Computed values

Within PBE+D3(BJ), ZrS2 in P-3m1 is found to have a mean electron effective mass of 0.58 m_e.

Rb2NaBiF6 in P4/mmm was studied in PET-MAD-S 1.6 (machine-learned potential), where its lowest optical phonon at the zone centre (negative if imaginary) equals -26.46 cm⁻¹.

Within SevenNet-0+D3(BJ) (machine-learned potential), BSbO4 in I-4 (remark: without LO-TO splitting) is found to have a highest zone-center phonon frequency of 870 cm-1.

Within PBEsol, Mn6ZnAlC2 in P4/mmm is found to have a net magnetic moment of 0.94 μB/atom.

ZrGe2N4 in R3m (uniaxial [0001] strain of +1.5%) was studied in rSCAN, where its theoretical smallest direct gap equals 1.191 eV.

Os in P63/mmc (+1% uniaxial strain along [11-20]) was studied in LDA, where its density of states within about 0.2 eV of the Fermi level equals 0.569 states/eV per atom, its mean Fermi velocity equals 8.057 10⁵ m/s, its energy relative to the unstrained cell equals 2.642 meV/atom and its uniaxial stress, positive in tension equals 6.548 GPa.

defect chalcopyrite HgIn2Se4 (+1.5% isotropic strain within the (001) plane) was studied in PBE, where its lowest optical phonon at the zone centre (negative if imaginary) equals 42.47 cm⁻¹.

Sn4HfGe3 in P3m1 was studied in SevenNet-l3i5 (machine-learned potential), where its lowest optical phonon at the zone centre (negative if imaginary) equals 18.11 cm⁻¹.

ordered Cd0.5Zn0.5HfO3 in R3 was studied in LDA (VWN), where its theoretical band gap equals 3.29 eV.

Within r2SCAN, a two-dimensional (2D) nanosheet of ordered MoTaSe1.5Te2.5 is found to have a density of states within about 0.2 eV of the Fermi level of 0.392 states/eV per atom.

Within PBE, CsI in Fm-3m (+2% isotropic strain within the (111) plane) is found to have a volume of 61.7 Å³/atom. Experiment gives unstrained CsI (Pm-3m) a volume of 47.62 Å³/atom (diffraction).

double perovskite K2LiScF6 (P = 6 GPa) was studied in HSE03, where its theoretical band gap equals 9.11 eV.

NbTe4 in P4/mcc was studied in r2SCAN, where its volume equals 30.2 Å³/atom. Experimentally, NbTe4 (P4/mcc) has a volume of 28.88 Å³/atom (diffraction).

Within PBE, 2H-CuInO2 in P63/mmc (-0.8% biaxial strain in the (11-20) plane) (remark: without LO-TO splitting) is found to have a highest zone-center phonon frequency of 694 cm-1. Measurements on unstrained CuInO2 (3-layer polytype, R-3m) find a highest zone-centre phonon of 678 cm⁻¹ (powder, Raman).

PtNiGeSi in P2_1 (uniaxial [100] strain of -2.25%) was studied in PBE, where its volume equals 14.4 Å³/atom.

ScNi5 in P6/mmm (-0.8% uniaxial strain along [0001]) was studied in PET-OMat-S (machine-learned potential), where its energy relative to the unstrained cell equals 0.715 meV/atom and its uniaxial stress, positive in tension equals -2.216 GPa.